Crystal; Space group; Case; Functional; Remark; Cell volume per atom [Å^3/atom]; measured
ZrTiZnGa intermetallic; I-4m2, tetragonal; -1.2% biaxial strain parallel to (001); r2SCAN; -; 16.8; -
cadmium zinc oxide (CdZn3O4); R-3m, rhombohedral; -; r2SCAN; -; 10.6; -
carbon monoxide; Pnma, orthorhombic; P = 0.5 GPa; HSE06+D3; -; 19.8; -
PtCo3; Pm-3m; -; LDA; -; 11.4; -
C22H25Br2NO2S2Sn; P-1, triclinic; -; HSE06+D3(BJ); -; 11.4; -
Fe6GaAl5; Cmmm; spins ferromagnetic; PBEsol; -; 11.5; -
Fe4PtNi; Cmmm; -; PBEsol; -; 11.9; -
epsilon-Ag3Sn; -; -2% biaxial strain parallel to (100); r2SCAN; -; 18.5; unstrained Ag3Sn (Pmmn): volume = 18.49 Å³/atom (diffraction)
strontium cobalt boride (SrCo2B2); Fddd, orthorhombic; -; PET-OMat-S (machine-learned potential); -; 13.1; -
Ru2FeAl intermetallic; Fm-3m, cubic; -1.6% biaxial strain parallel to (110); r2SCAN; not the ground state; 12.8; -
CdI2-type silicon(IV) sulfide; -; P = 8 GPa; MACE-MPA-0+D3(BJ) (machine-learned potential); -; 15.7; SiS2 (I-42d) at ambient pressure: volume = 21.34 Å³/atom (diffraction)
Y2NiPdSn; Imm2; -; r2SCAN; -; 20.9; -
ilmenite NiTiO3; R-3; -; rigid-ion Morse (force field); not the ground state; 10.4; volume = 10.08 Å³/atom (diffraction)
cesium sodium rhodium fluoride (Cs2NaRhF6); Fm-3m, cubic; -; r2SCAN; -; 16.6; -
BaPdNiAl5 intermetallic; Imm2, orthorhombic; -; PET-OMat-S (machine-learned potential); -; 19.4; -
Li2MoF6; P312; -1% biaxial strain in the (0001) plane; r2SCAN; -; 10.9; unstrained Li2MoF6 (P42/mnm): volume = 11.21 Å³/atom (diffraction)
Zn5CdSiO8; Immm; -; PBEsol; -; 10.6; -
MoPtAl intermetallic; Cmmm, orthorhombic; -; HSE06; -; 15.1; -
C10H15N3S8; P1, triclinic; -; vdW-DF2; -; 13.6; -
platinum oxide (Pt3O8); R-3, rhombohedral; -; PET-OMAD-S (machine-learned potential); -; 10.5; -
BaGe3Te4; Pm, monoclinic; -0.75% biaxial strain parallel to (100); PBEsol; doubtful: it relaxed to a cell whose proportions differ from the given one's by over 8%; 29.8; -
VRh; P4/mmm; -; HSE06; -; 13.2; volume = 13.58 Å³/atom (diffraction)
SrLa2Te2F4; I4/mmm; +2% uniaxial strain along [001]; PET-OMat-S (machine-learned potential); -; 21.7; -
C3H7NO2Te; P212121, orthorhombic; -; r²SCAN+D3(BJ); -; 10.5; -
potassium silver carbide (KAgC2); P42/mmc, tetragonal; -; PBEsol; -; 24.0; -
magnesium aluminum selenide (Mg2Al2Se5); P-3m1, trigonal; P = 1 GPa; rev-vdW-DF2; -; 22.8; -
Co3Ru2Cu2; C2/m; -; MACE-MPA-0 (machine-learned potential); -; 12.1; -
AgSbS16F6; C2/c, monoclinic; P = 0.5 GPa; r²SCAN+D3(BJ)-ATM; -; 20.9; AgSbS16F6 (C2/c) at ambient pressure: volume = 21.92 Å³/atom (diffraction)
Co4Pt5Cu; P4/mmm; +3% biaxial strain in the (001) plane; PBEsol; -; 13.3; -
palladium tin antimonide (Pd4SnSb); P4mm, tetragonal; -; SevenNet-l3i5 (machine-learned potential); -; 18.2; -
barium strontium mercury silicide (BaSrHgSi); F-43m, cubic; -; PET-OMAD-S (machine-learned potential); -; 30.4; -
lithium indium manganese selenide (Li2InMnSe4); P2/m, monoclinic; -; PBEsol; -; 19.7; -